Mg2Cd2ZnHgTe6 in C2 by DFT-r2SCAN -> lattice constant a 6.458 Å, lattice constant b 19.32 Å, lattice constant c 6.461 Å, density 5.376 g/cm³, mean distance to the nearest neighbour 2.750 Å, β of the conventional cell 90.06 °
NiAl₃ (nickel trialuminide) in R3̄m, #166, +1.5% biaxial strain in the (0001) plane by DFT-PBEsol (remark: doubtful) -> mean Fermi velocity 6.206 10⁵ m/s, energy relative to the unstrained cell 3.354 meV/atom
As₃In₃Mg₂ in P4mm, #99 by DFT-PBEsol -> volume 21.5 Å³/atom
MgO₆PtSr₃ in R3̄c, #167 by DFT-PBE -> lattice constant a 9.729 Å, lattice constant c 11.23 Å, density 6.257 g/cm³, mean distance to the nearest neighbour 2.182 Å, shortest distance from Sr to its first shell of neighbours 2.489 Å, longest distance from Sr to its first shell of neighbours 2.754 Å; vs observed: a = 9.648, c = 11.117 Å (K4CdCl6 type, powder, X-ray Rietveld refinement)
3C-carborundum in F4̄3m, #216 by DFT-PBEsol -> energy relative to the R3m structure -627.5 meV/atom
InPS₄ in I4̄, #82, -2% biaxial strain in the (001) plane by DFT-PBE -> computed smallest direct gap 2.441 eV; vs observed: unstrained InPS4 (I-4): band gap = 3.44 eV
Ge₃Hf₃N₈ in P6̄, #174 by PET-OMat-S (machine-learned potential) (remark: without LO-TO splitting) -> top optical phonon 834 cm-1
InN₄Ti₃ in Pm3̄m, #221 by MACE-MPA-0 (machine-learned potential) -> volume 10.5 Å³/atom
AlN (aluminium nitride) in Fm3̄m, #225 by DFT-r2SCAN -> computed band gap 5.44 eV; vs observed: AlN (phase not stated): band gap = 6.2 eV (298 K, second group's measurement, ±0.1 eV, optical absorption)
FeNiPbZn in P4mm, #99, on the lattice of FeNiHgPb by DFT (LDA) -> density of states within about 0.2 eV of the Fermi level 0.971 states/eV per atom, mean Fermi velocity 2.255 10⁵ m/s, spin polarisation near the Fermi level -60.92 %, largest spin moment on one atom 2.898 μB
GeMg₂O₆Sn in Cc, #9, +0.5% biaxial strain in the (100) plane by PBEsol+D3(BJ) -> computed smallest direct gap 2.246 eV
W3Ag in P2/m by WC -> density of states within about 0.2 eV of the Fermi level 0.663 states/eV per atom, mean Fermi velocity 3.730 10⁵ m/s